Tm₃PbC in Pm3̄m by PBEsol => lattice constant a 4.822 Å, density 10.75 g/cm³, mean distance to the nearest neighbour 2.611 Å
CaAuGa₆ in P4/mmm, biaxially strained by -1.5% in the (001) plane by r2SCAN => lattice constant a 4.343 Å, lattice constant c 8.234 Å, density 7.006 g/cm³, mean distance to the nearest neighbour 2.647 Å, shortest distance from Ca to its first shell of neighbours 3.304 Å, longest distance from Ca to its first shell of neighbours 3.413 Å
zinc-blende BeS in F4̄3m by HSE06 => lattice constant a 4.851 Å, density 2.390 g/cm³, mean distance to the nearest neighbour 2.101 Å, shortest distance from S to its first shell of neighbours 2.101 Å, longest distance from S to its first shell of neighbours 2.101 Å; vs experimental value: a = 4.87 Å (zinc blende (B3), powder, 300 K, energy-dispersive x-ray diffraction), density = 2.36 g/cm³ (ZnS type)
Li₂HgSiSe₄ in Fmm2 by HSE06 => lattice constant a 8.140 Å, lattice constant b 8.143 Å, lattice constant c 11.58 Å, density 4.832 g/cm³, mean distance to the nearest neighbour 2.393 Å